CuMnSb [I-4m2], +2% uniaxial strain along [110] by PBE => unit-cell parameter a 4.341 angstrom, lattice constant c 6.026 angstrom, volumetric mass density 7.028 g/cm3, average distance from each atom to its closest neighbor 2.642 angstrom, minimum distance from Sb to its nearest neighbors 2.642 angstrom, largest Sb–ligand distance in the first coordination shell 2.642 angstrom
SnHfSi2O8 [Pm, monoclinic] by PBEsol => harmonic mean of the directional hole effective masses 1.674 m_e
SnSi5 [P3m1, trigonal] by SevenNet-l3i5 (machine-learned potential) => elastic stiffness coefficient c44 33.59 GPa
WMoS3Se [P3m1, trigonal], -1.2% biaxial strain in the (0001) plane by PBE+D3(BJ) => volume 17.5 Å^3/atom
K2Ni2Nb4O13 [C2/m, monoclinic] by PBE+U => enthalpy of formation -2.63 eV atom⁻¹
Cr4MnB2As [I4/mcm, tetragonal] by PBE => maximum site-projected spin moment 1.770 μB
HfTi2Nb2N5 [R3m, rhombohedral], -1% uniaxial strain along [0001] by PBE => volume 10.5 Å^3/atom
cubic ZrOS by PBEsol => volume 15.3 Å^3/atom [experimental value: volume 15.40 Å³/atom (diffraction)]